DFT results

With r2SCAN+rVV10, we obtain for a (001)-oriented surface of NiPd4Fe4 (I4/mmm) (3.6 Å thin film) a highest spin moment of any atom of 3.301 μ_B. Calculations on a neutral B interstitial in SrCu2Al3 (Cmcm) (24-atom cell) with optB88-vdW yield a density of states N(E) averaged over approximately EF ± 0.4 eV of 0.326 states/eV per atom. With HSE06, we obtain for GaAgSe2O8 (C2/m) an average volume per atom of 14.2 A^3/atom. Calculations on a neutral Rh-on-Ti antisite defect (RhTi) (next to 8 Ti) in Rh3Ti5 (Im-3m) (rhodium-rich, 32 atoms/cell) with r2SCAN yield an energy of formation of -2.58 eV. With PBEsol, we obtain for NiRhY4 (C2/c) a density of states N(E) averaged over approximately EF ± 0.4 eV of 1.055 states/eV per atom. Calculations on AlZr6O (R-3) with LAK yield a density of states N(E) averaged over approximately EF ± 0.4 eV of 0.775 states/eV per atom. With SOGGA, we obtain for W3TaSe8 (Imm2) a density of states N(E) averaged over approximately EF ± 0.4 eV of 0.293 states/eV per atom. Calculations on a (110)-oriented surface of half-Heusler PtErSb (4.6 Å thin film) with r2SCAN yield a work function Φ of 3.57 eV. In the lab, NiLaO3 (R-3c) shows a band gap of 0 eV (a metal, no gap). Calculations on NiLaO3 (R-3c) with HSEsol yield a computed energy band gap of 0.00 eV. With HSE06, we obtain for the (100) surface of Ti2NbAl3 (Cmmm) (9.9 Å film) (remark: doubtful: it includes the strain energy of another functional's geometry) a specific surface energy of 1.87 J/m2. With PET-OMat-S (machine-learned potential), we obtain for Ni4CaSi2 (I4/mcm) (remark: without LO-TO splitting) a highest-frequency Γ mode without LO–TO splitting of 405 1/cm. With LDA, we obtain for a (100)-oriented surface of AlGaZn2Ca (I-4m2) (6.1 Å thin film) (remark: doubtful: it includes the strain energy of another functional's geometry) a specific surface energy of 1.36 J/m2.